Calculated properties

* SnSrBa (F-43m): DFT (r2SCAN) computed smallest direct gap 0.520 eV
* wolframite-type MoMgO4: hybrid DFT (HSE06) computed band gap 4.1 eV; vs measured: MoMgO4 (C2/m): band gap = 4.97 eV (single crystal, optical absorption edge)
* PbSnSeTe (C2): hybrid DFT (HSE06) formation energy -0.4 eV/atom
* Zn3Hg2Se4Te (R3m), under biaxial strain of +1% in the (0001) plane, other dimensions fixed: hybrid DFT (HSE06) computed smallest direct gap 0.641 eV, energy relative to the unstrained cell 2.001 meV/atom, mean in-plane stress, positive in tension 1.171 GPa